Calculated properties

2H-SnS2 (P-3m1), -0.8% (0001) biaxial strain by GW (G0W0@LDA) => calculated band gap 2.18 eV [lab value: unstrained SnS2 (CdI2 type, P-3m1): band gap = 2.22 eV (single crystal, 300 K, indirect, allowed transitions, optical absorption)]
TiVO3 (Pm-3m), under 4 GPa pressure by PBE => calculated band gap 0.00 eV
4H-GaSe by HSE06@PBE => calculated band gap 1.69 eV [lab value: GaSe (P63mc): band gap = 3.5 eV (film, 1 layer, 77 K, scanning tunnelling spectroscopy)]
KLiTa2O6 (R3), -2.4% biaxial strain in the (0001) plane by HSE06@PBE => calculated band gap 4.80 eV
Ga2PSb (P-4m2) by HSE06 => calculated band gap 0.88 eV
NbAlSr3O7 (I4mm) by PBEsol (remark: doubtful: the gap is so narrow that the bands may be crossed or inverted) => calculated band gap 0.12 eV
Hf2TeSeS2, two-dimensional crystal, both in-plane lattice constants changed by +0.5% by HSE06@PBE => calculated band gap 1.50 eV
ordered Al0.75In0.25N (Pm-3m) by PBE0@PBE => calculated band gap 4.04 eV